Q: What does r²SCAN give for GeSiO₄ (#65) (+2.4% uniaxial strain along [100], other dimensions held)?
A: The energy relative to the unstrained cell is 8.504 meV/atom and the uniaxial stress, positive in tension is 12.81 GPa.

Task: estimate the r²SCAN result for WMoO₆ (#129) (at 2.5 GPa).
Answer: change in volume -1.794 %

Task: estimate the GLLB-SC result for spinel Mg₂GeO₄ (-1% biaxial strain in the (110) plane).
Answer: computed band gap 6.10 eV
In the lab, Mg2GeO4 (spinel, Fd-3m) shows an optical gap of 5.1 eV (film, spectroscopic ellipsometry).

Q: What does optB88-vdW give for AlBNP (#187)?
A: The volume is 16.1 Å³/atom.

Q: What does HSE06 give for Cr2SeTe (P-3m1)?
A: The computed band gap is 0.00 eV.

Q: What does PET-OMat-S (machine-learned potential) give for SiGe (P63mc) (-1.5% biaxial strain in the (0001) plane)?
A: The volume is 21.4 Å³/atom.

Task: estimate the r²SCAN result for RuNiGe₂ (#26) (+2.4% biaxial strain in the (001) plane).
Answer: longest distance from Ni to its first shell of neighbours 2.520 Å and strain normal to the (001) plane -1.752 %

Q: What does PBEsol give for BaCaC₂O₆ (#166) (remark: without LO-TO splitting)?
A: The highest zone-center phonon frequency is 1459 cm-1.
Experiment gives BaCaC2O6 (P21/m) a highest zone-centre phonon of 1511 cm⁻¹ (295 K, Raman scattering).

Task: estimate the PBEsol result for LaLuB₆C₆ (#160).
Answer: density 5.570 g/cm³, mean distance to the nearest neighbour 1.661 Å, lattice constant a 6.099 Å and mean distance from the Lu site to its 6 nearest neighbours 2.531 Å

Q: What does LAK give for CdMg₃Te₄ (#8) (remark: doubtful: it includes the strain energy of another functional's geometry)?
A: The formation energy is -0.87 eV/atom.

Task: estimate the PBEsol result for a sheet of TiSe2 (on the lattice of TaSe2).
Answer: mean distance to the nearest neighbour 2.529 Å, height between the outermost atoms 3.135 Å and mean distance from the Ti site to its 6 nearest neighbours 2.529 Å

Q: What does SevenNet-l3i5+D3(BJ) (machine-learned potential) give for 2H-WSe₂ (#194) (-1% biaxial strain in the (0001) plane)?
A: The volume is 19.7 Å³/atom.
As measured, unstrained WSe2 (P63/mmc) has a volume of 20.26 Å³/atom (diffraction).

Q: What does PBE give for Ga₂InN₃ (#71)?
A: The lowest optical phonon at the zone centre (negative if imaginary) is -207.1 cm⁻¹.

Task: estimate the MACE-MPA-0 (machine-learned potential) result for ScBa₂TaO₆ (#25).
Answer: lowest optical phonon at the zone centre (negative if imaginary) -91.79 cm⁻¹

Task: estimate the PBE result for Ni3AgCu2Ge2 (Pmm2) (on the lattice of Ni3AgCu2Sn2).
Answer: mean distance to the nearest neighbour 2.595 Å and mean distance from the Ge site to its 12 nearest neighbours 2.753 Å

Task: estimate the PBE result for FeNi₅O₆ (#12) (+1% biaxial strain in the (001) plane) (remark: not the ground state).
Answer: largest spin moment on one atom 3.603 μB, energy relative to the unstrained cell 1.286 meV/atom and mean in-plane stress, positive in tension 2.212 GPa

Q: What does r²SCAN give for InGaSb2 (Cm) (P1 order)?
A: The formation energy is -0.22 eV/atom.

Q: What does GW (G0W0 from PBE) give for GaAl₂Sb₃ (#156) (+2.4% uniaxial strain along [0001], other dimensions held)?
A: The computed smallest direct gap is 0.742 eV.

Q: What does r²SCAN give for BaSrZr₂O₆ (#121) (remark: doubtful: it includes the strain energy of another functional's geometry)?
A: The formation energy is -3.63 eV/atom.

Q: What does PBE+U give for Li₅CoF₈ (#166)?
A: The largest spin moment on one atom is 3.260 μB.

Q: What does WC give for ScInO₃ (#148)?
A: The formation energy is -2.68 eV/atom.

Task: estimate the rigid-ion Morse (force field) result for SnSi2O6 (C2).
Answer: volume 14.8 Å³/atom

Q: What does HSE03 give for Cd₃ZnS₂Se₂ (#8)?
A: The computed smallest direct gap is 1.748 eV.

Task: estimate the PBEsol result for LuYSc₂O₆ (#123).
Answer: formation energy -3.11 eV/atom

Q: What does PBEsol give for Sn (#63)?
A: The density of states within about 0.4 eV of the Fermi level is 0.092 states/eV per atom.

Task: estimate the MACE-MPA-0 (machine-learned potential) result for CoTiAl (#107).
Answer: lowest optical phonon at the zone centre (negative if imaginary) 143.2 cm⁻¹

Q: What does PBE give for Al₄Ga₃As₇ (#160)?
A: The volume is 23.6 Å³/atom.

Task: estimate the PET-MAD-S 1.6 (machine-learned potential) result for Ge2SiC (Pmm2) (+1% uniaxial strain along [010]) (remark: doubtful: it relaxed to a cell whose proportions differ from the given one's by over 8%; without LO-TO splitting).
Answer: highest zone-center phonon frequency 659 cm-1

Task: estimate the PBE+D3(BJ) result for InGa₂As₃ (#119).
Answer: lowest optical phonon at the zone centre (negative if imaginary) 52.80 cm⁻¹

Task: estimate the WC result for Pb2AlNbO6 (Pmm2) (remark: doubtful: it includes the strain energy of another functional's geometry).
Answer: formation energy -2.36 eV/atom

Q: What does PBEsol give for InVSe4 (P21/c)?
A: The density of states within about 0.4 eV of the Fermi level is 0.530 states/eV per atom, the spin polarisation near the Fermi level is 13.40 % and the largest spin moment on one atom is 1.467 μB.

Task: estimate the LDA result for BiSb₃Te₆ (#8) (+3% biaxial strain in the (100) plane, other dimensions held) (remark: doubtful).
Answer: density of states within about 0.2 eV of the Fermi level 0.071 states/eV per atom